Calculated properties

At the RPBE level, an atomically thin sheet of tungsten disulphide (WS2) [P6_3/mmc, hexagonal] (2L) shows an electron affinity of 3.63 eV. Measurements on WS2 (R3m) find an electron affinity of 3.62 eV (film, 1 layer, inverse photoemission with UPS).
At the HSE level, the (100) face of potassium tetrafluorogallate (KGaF4) [I-4m2, tetragonal] (14.9 Å thick film) shows an electron affinity of 3.20 eV.
At the GGA-PBEsol level, the (11-20) face of Br1 Cl1 Cu1 Li1 [P3m1, trigonal] (3.9 Å thick film) shows an electron affinity of 2.63 eV.
According to HSE03, the (100) surface of tetragonal SrTiO3 [I4/mcm] (11.1 Å film) has an electron affinity of 3.29 eV. Experimentally, SrTiO3 (Pm-3m) has an electron affinity of 3.9 eV.
At the rVV10 level, the (111) face of fluorite cadmium(II) fluoride (12.5 Å thick film) shows an electron affinity of 5.38 eV. In experiments on CdF2 (fluorite, Fm-3m), the electron affinity is 4 eV (single crystal, photoemission yield).
At the revPBE level, the (10-10) face of wurtzite boron nitride (6.6 Å thick film) shows an electron affinity of 1.10 eV. As measured, BN (cubic, F-43m) has an electron affinity of -0.3 eV.
At the r²SCAN+D3(BJ) level, the (11-20) face of ordered Cd0.5Zn0.5Te [P3m1, trigonal] (6.6 Å thick film) shows an electron affinity of 3.39 eV.
According to PW91, a (001)-oriented slab of titania (TiO2) (approx. thickness 9 Å, S instead of the outermost O) has an electron affinity of 5.22 eV.
According to DFT-LDA, a sheet of InS [P63/mmc] (2 layers) has an electron affinity of 5.05 eV.
According to GGA-PBEsol, the (110) face of zinc-blende aluminum arsenide (6.0 Å thick film) has an electron affinity of 5.15 eV. As measured, AlAs (zincblende, F-43m) has an electron affinity of 3.51 eV (298 K).
At the DFT-LDA level, the (11-20) surface of wurtzite CdTe [P63mc] (6.9 Å film) shows an electron affinity of 3.72 eV. Experiment gives CdTe (zinc blende, F-43m) an electron affinity of 4.3 eV.
According to PBE+D3(BJ), an atomically thin sheet of ordered InTe0.5Se0.5 [R3m, rhombohedral] (2L) has an electron affinity of 4.34 eV.